Computed values

Hf₃S₂SeTe₃ (R3), under biaxial strain of -3% in the (0001) plane; rVV10; volume per atom 26.4 Å³ per atom
Hf2V2CN2 (Imm2); DFT (LDA); volume per atom 11.3 Å³ per atom
Ti-V compound TiV₃ (Cmcm); PET-OMat-S (machine-learned potential); volume per atom 14.4 Å³ per atom
ordered Ga₀.₅Al₀.₅Sb (R3m); DFT-r2SCAN; volume per atom 29.2 Å³ per atom
SrCu₂SiSSe₃ (P1); DFT-PBEsol; volume per atom 21.8 Å³ per atom
ordered Mn₂Ga₀.₅Al₀.₅ (Cmmm), under biaxial strain of -1.2% in the (001) plane; DFT-PBEsol; volume per atom 11.1 Å³ per atom
ZnGeAs₂ (P-4m2); DFT-r2SCAN; volume per atom 22.5 Å³ per atom; vs lab value: ZnGeAs2 (I-42d): volume 22.40 Å³/atom (diffraction)
Hf-Zr-Ti-Rh compound Hf₆ZrTiRh₄ (I4mm); DFT-PBEsol; volume per atom 17.8 Å³ per atom